PBEsol+SOC run on Gd3NbO7 (space group C222_1, No. 20), [010], [100] shear strain component = +3% finished: largest spin moment on one atom = 6.737 μB, largest orbital moment on one atom, in size = 0.017 μB
r2SCAN+rVV10 run on MgLa2MnO6 (space group R-3, No. 148) finished: largest spin moment on one atom = 2.585 μB, orbital moment of the most magnetic element = -0.016 μB
HSE06 run on Ni2Mo3O8 (space group P6_3mc, No. 186), biaxially strained by +2% in the (0001) plane, cell otherwise fixed (remark: doubtful: a label or description may not fit the structure that was computed) finished: largest spin moment on one atom = 1.734 μB [observed: unstrained Ni2Mo3O8 (hexagonal, polar honeycomb M2Mo3O8 type, P63mc): ordered moment = 1.47 μB (single crystal, for Ni, 2 K, single-crystal neutron diffraction)]
HSE06 run on CsVCl3 (space group P63/mmc), +1.5% biaxial strain in the (0001) plane, other dimensions held (remark: doubtful: the run may have ended in a false, metastable or unconverged electronic or spin state) finished: largest spin moment on one atom = 2.096 μB [observed: unstrained CsVCl3 (CsNiCl3 type, P63/mmc): ordered moment = 1.9 μB (single crystal, for V, extrapolated to 0 K)]